DFT results

Formula; Symmetry; Case; Functional; Remark; Result; experiment
copper; -; -; DFT (PBE); -; "average DOS within approximately ±0.2 eV of the Fermi level 0.304 states/eV per atom; average Fermi velocity 10.91 10⁵ m/s; ħω_p (directional average) 8.929 eV; ρ0λ averaged over transport directions 6.769 10⁻¹⁶ Ω m²"; plasma energy 8.8 eV (Drude fit to optical data)
Sn₂Ba₂Se₃Te₃; No. 187; under 2 GPa; DFT (PBEsol); doubtful; average DOS within approximately ±0.2 eV of the Fermi level 0.345 states/eV per atom; -
WZrN₂; No. 164; -; WC; -; "average DOS within approximately ±0.2 eV of the Fermi level 0.281 states/eV per atom; average Fermi velocity 3.983 10⁵ m/s"; -
RuNiAl2; P4/mmm; -; DFT (PBE); -; "average DOS within approximately ±0.2 eV of the Fermi level 0.351 states/eV per atom; average Fermi velocity 5.300 10⁵ m/s; polycrystalline shear modulus in the Voigt-Reuss-Hill approximation 100.9 GPa; Hill-averaged Young's modulus 254.3 GPa; c11 283.2 GPa; c12 128.9 GPa"; -
Al₂NiNb; No. 225; -; DFT-LDA; -; "average DOS within approximately ±0.2 eV of the Fermi level 0.924 states/eV per atom; average Fermi velocity 2.760 10⁵ m/s"; -
MoTiS₄; No. 187; in the MoWS₄ lattice; LDA (VWN); doubtful; average DOS within approximately ±0.2 eV of the Fermi level 0.160 states/eV per atom; -
L12 GaFe₃; -; uniaxially strained by -2.4% along [001]; WC; -; "average DOS within approximately ±0.2 eV of the Fermi level 0.429 states/eV per atom; spin polarisation of the electronic states near the Fermi level -37.40 %; highest spin moment of any atom 2.427 μB; energy difference ΔE with respect to the unstrained lattice 0.758 meV atom⁻¹; axial stress under uniaxial loading (tensile positive) -1.069 GPa"; unstrained GaFe3 (Fm-3m): ordered moment 2.5 μB (for Fe)
VNCl; No. 65; -; r²SCAN+D3(BJ)-ATM; -; "average DOS within approximately ±0.2 eV of the Fermi level 0.191 states/eV per atom; spin polarisation of the electronic states near the Fermi level 40.36 %; highest spin moment of any atom 1.008 μB"; -
PdPt₃GeSi₃; No. 6; biaxial ε∥ = +0.8%, (001) plane; DFT (PBE); -; "average DOS within approximately ±0.2 eV of the Fermi level 0.256 states/eV per atom; energy difference ΔE with respect to the unstrained lattice 1.318 meV atom⁻¹; mean in-plane stress σ∥ (positive = tensile) 1.777 GPa"; -
Nb₃S₄Se₂; -; two-dimensional structure; DFT (PBE); -; average DOS within approximately ±0.2 eV of the Fermi level 0.764 states/eV per atom; -
FeZr₆Te₂; No. 189; -; RPBE; -; average DOS within approximately ±0.2 eV of the Fermi level 0.852 states/eV per atom; -
Nb₃Sb; No. 223; -; DFT (PBEsol); doubtful; average DOS within approximately ±0.2 eV of the Fermi level 0.468 states/eV per atom; -